Simulation summary

Q: What does DFT (PBE) give for NbW$_{2}$Ta (space group Pmmm, No. 47)?
A: The density of states within about 0.2 eV of the Fermi energy is 0.713 states/eV per atom and the average v$_{F}$ is 6.509 10⁵ m/s.

Task: estimate the DFT-LDA result for Heusler AlCu$_{2}$Hf.
Answer: theoretical E$_{gap}$ 0.00 eV

When RbYS2 (R-3m) is measured, the volume is 26.95 Å³/atom (302 K, diffraction).
Task: estimate the rVV10 result for RbYS2 (space group R-3m).
Answer: cell volume per atom 27.5 Å³/atom

Q: What does DFT (PBE) give for α-Sn (+2% [111] uniaxial strain, lateral dimensions fixed)?
A: The frequency of the lowest Γ-point optical mode (negative values denote imaginary frequencies) is 175.4 cm^-1.